We ran r²SCAN on tetragonal Al4CuTi [P4/mmm, #123] and found that its ρ(300 K) is 19.7 μΩ-cm.

When tetragonal AlCd2AuSe4 [I-42m, #121] is calculated with HSE, the atomic volume is 26.6 A^3/atom.

We ran MGGAC on rhombohedral Al3In2As5 [R-3m, #166] and found that its DOS near EF (about ±0.2 eV) is 0.395 states/eV per atom.

When CsLiO [P4/nmm] is calculated with GGA-PBEsol, the computed lowest direct bandgap is 1.814 eV.

When monoclinic WBaAs3 [C2/m, #12] (1.5 GPa) is calculated with r²SCAN, the atomic volume is 28.1 A^3/atom.

When hexagonal TiSe [P-6m2, #187] is calculated with r²SCAN, the frequency of the lowest Γ-point optical mode (negative values denote imaginary frequencies) is 254.8 1/cm.

We ran DD-RSH-CAM on tetragonal GaSc6N7 [I4/mmm, #139] and found that its computed electronic band gap is 1.22 eV.

We ran HSE06+D3 on trigonal ZrHf2S3Se3 [P3m1, #156] (1 GPa) and found that its change in cell volume is -4.004 %.

We ran r²SCAN on tetragonal Mo4RuNb3 [P4/mmm, #123] and found that its frequency of the lowest Γ-point optical mode (negative values denote imaginary frequencies) is 65.22 1/cm.

When cubic FeCo2Si [Fm-3m, #225] (-3.6% [001] uniaxial strain) is calculated with r²SCAN, the magnetic moment per atom is 1.49 μB per atom. In the lab, unstrained FeCo2Si (full Heusler L21, Fm-3m) shows a saturation moment per atom of 1.488 μB.

We ran PET-OMAD-S (machine-learned potential) on tetragonal IrTi (remark: without LO-TO splitting) and found that its top zone-centre optical mode is 216 1/cm.

We ran vdW-DF-cx on MnZnO2 [P-4m2] and found that its DOS near EF (about ±0.4 eV) is 0.176 states/eV per atom, its degree of spin polarisation around EF is 91.30 %, its highest phonon frequency at q = 0 for the cell used in the calculation is 514.6 1/cm and its largest atomic spin magnetic moment is 4.503 μB.

When SnGe5C2 [Cmm2] (at 2 GPa) is calculated with GGA-PBEsol (remark: doubtful: the cell's symmetry or starting geometry may have kept it from a lower structure; without LO-TO splitting), the top zone-centre optical mode is 543 1/cm.

When tetragonal In3Fe [P42/mnm, #136] is calculated with DFT-LDA, the computed electronic band gap is 0.25 eV.

When Ag4SeS3 [Pm] is calculated with GGA-PBEsol, the atomic volume is 19.2 A^3/atom.

We ran r²SCAN on SrSc2ZrO6 [P-3m1] and found that its formation energy is -3.53 eV per atom.

We ran optB86b-vdW on InGa2AsNSb [P1] and found that its DOS near EF (about ±0.4 eV) is 0.076 states/eV per atom.

When tetragonal Ga4InAgS4Se4 [P-42m, #111] is calculated with SevenNet-0 (machine-learned potential), the atomic volume is 25.0 A^3/atom.

We ran HSE on tetragonal LiRb2TeH [P4/mmm, #123] and found that its computed electronic band gap is 1.38 eV.

When trigonal Zr4Si2CN [P-3m1, #164] is calculated with HISS (remark: without LO-TO splitting), the top zone-centre optical mode is 592 1/cm.

We ran HSE on tetragonal AlGaAg2Se4 [I-42m, #121] and found that its atomic volume is 24.9 A^3/atom.

We ran HSE on monoclinic Au3AgLi4O4 [C2/m, #12] and found that its effective mass of electrons is 0.53 m_0.

When monoclinic Sc2S3 [C2/m, #12] is calculated with GGA-PBEsol, the computed electronic band gap is 0.74 eV. In the lab, Sc2S3 (Fddd) shows a band gap of 2.53 eV (powder, diffuse reflection spectroscopy).

We ran HSE on tetragonal NiTiZr [P4/nmm, #129] and found that its DOS near EF (about ±0.2 eV) is 0.657 states/eV per atom, its Hill shear modulus is 49.74 GPa, its E_VRH is 133.2 GPa, its stiffness matrix element C11 is 224.2 GPa, its stiffness matrix element C12 is 83.44 GPa and its stiffness matrix element C13 is 112.1 GPa.